First-principles data

Calculations on tetragonal DyRuAsO (space group P4/nmm) with LDA+U yield an average DOS within approximately ±0.2 eV of the Fermi level of 0.253 states/eV per atom, a spin polarization near the Fermi level of 0.19 % and a maximum local spin moment of 4.927 Bohr magnetons. When DyRuAsO (Pmmn) is measured, the ordered moment is 7.6 μB (polycrystal, for Dy, 1.5 K, neutron powder diffraction). Calculations on the point defect Cu$_{Ag}$ (6-fold site) in orthorhombic silver sulfide (space group Cmcm) (sublattice concentration 1/16) with r²SCAN+rVV10 yield a calculated max. energy gap near E$_{F}$ of 1.091 eV and a calculated electronic gap between occupied and empty levels of 1.091 eV. Measurements on undoped Ag2S (monoclinic, P21/c) find a band gap of 1.0 eV.